[SCAN] Ga₃AlN₄ in Amm2, neutral vacancy on the Al sublattice (VAl), 32 atoms/cell: largest atomic spin magnetic moment = 0.530 μB
[DFT-PBE] Ge3Si3N8 in C2, neutral Ge vacancy (site 1 of 2), 28-atom cell (remark: doubtful): largest atomic spin magnetic moment = 0.471 μB
[PW91+U] CdMnZnTe₃ in Imm2: largest atomic spin magnetic moment = 4.509 μB
[DFT-r2SCAN] ScVBr₆ in P3̄1m: largest atomic spin magnetic moment = 1.861 μB
[r²SCAN+D3(BJ)] In4Ga19GeAs24 in P3m1 (remark: doubtful): largest atomic spin magnetic moment = 0.046 μB
[RPBE] CrF₂ in P2₁/c: largest atomic spin magnetic moment = 3.487 μB [experiment: ordered moment = 3.96 μB (distorted rutile, for Cr)]
[DFT-HSE06] (001)-oriented LiCu₂F₅ surface in Cmcm, slab thickness = 9.7 Å: largest atomic spin magnetic moment = 0.827 μB
[DFT-r2SCAN] (112̄0)-oriented EuZn₂PAs surface in P3m1, slab thickness = 4.1 Å: largest atomic spin magnetic moment = 6.562 μB
[DFT-r2SCAN] (001)-oriented FeTaO₄ surface in P2₁/c, slab thickness = 5.1 Å (remark: not the ground state): largest atomic spin magnetic moment = 4.067 μB
[DFT-PBE] MnZnTe₂, (10-10) film, thickness ≈ 11 Å, S substituted for the outermost Te (remark: doubtful): largest atomic spin magnetic moment = 4.066 μB
[RPBE] wurtzite ZnS in P63mc, neutral H interstitial, under -0.5% of biaxial strain in the (0001) plane, 36-atom cell: largest atomic spin magnetic moment = 0.328 μB
[DFT-HSE06] ScVS₂Se₂ in P3m1: largest atomic spin magnetic moment = 1.112 μB
[DFT-HSE06] ilmenite NiTiO₃ (remark: not the ground state): largest atomic spin magnetic moment = 1.689 μB [experiment: ordered moment = 2.25 μB (powder, for Ni, neutron diffraction)]
[DFT-PBE] Hf2TiVO8 in Pm: largest atomic spin magnetic moment = 1.051 μB
[PBE+D3(BJ)] Al₂SeS, Br dopant on a Se site (BrSe) in a sheet, sublattice concentration 1/9: largest atomic spin magnetic moment = 0.014 μB
[rev-vdW-DF2] Cr₃AlO₄Cl₄ in Amm2, sheet, 2 ML: largest atomic spin magnetic moment = 2.826 μB
[DFT-PBEsol] FePd in R-3m, (11-20) surface, 5.4 Å film (remark: doubtful: differences from other cells or methods may come from unequal k-meshes, smearings or other settings): largest atomic spin magnetic moment = 3.014 μB
[DFT-HSE06] CrSBr in Pmmn: largest atomic spin magnetic moment = 3.102 μB [experiment: ordered moment = 3.09 μB (for Cr, at 1.8 K, by neutron diffraction, on a powder)]
[DFT-HSE06] CoNiO4 in P2/m, sheet, 3 layers: largest atomic spin magnetic moment = 1.050 μB
[DFT-HSE06] InGaAs₂ in P3m1, neutral As self-interstitial (Asᵢ), 36 atoms/cell: largest atomic spin magnetic moment = 0.159 μB
[DFT-HSE06] VCrCl₆, sheet: largest atomic spin magnetic moment = 2.763 μB
[DFT-PBE] LiNbO3-type GaFeO3 in R3c (remark: not the ground state): largest atomic spin magnetic moment = 3.980 μB [experiment: GaFeO3 (Pc2_1n, Pna21): ordered moment = 3.9 μB (for Fe, Fe1 site)]
[DFT-r2SCAN] AgCrS2 in R3m, (11-20) surface, 5.3 Å film: largest atomic spin magnetic moment = 3.170 μB
[DFT-PBE] TiVO₃ in R3c: largest atomic spin magnetic moment = 1.252 μB